We ran LDA on PtS (P42/mmc) and found that its mean atomic volume is 18 Å³ per atom. As measured, it has a volume of 18.36 Å³/atom (diffraction).

When TaRhPt (Imm2) is calculated with MS-PBEl, the mean atomic volume is 15 Å³ per atom.